First-principles data

## GaBNP in P3m1
DFT (PBE) results
volume: 12.0 Å³ per atom

## WTiO5 in Pmn21
MACE-MPA-0 (machine-learned potential) results
volume: 13.7 Å³ per atom

## MgO in F-43m
RPBE results
volume: 12.6 Å³ per atom
measured: MgO (Fm-3m): volume 9.35 Å³/atom (300 K, diffraction)

## Fe2Co6PdPtNi6 in I4mm
DFT (PBE) results
volume: 11.7 Å³ per atom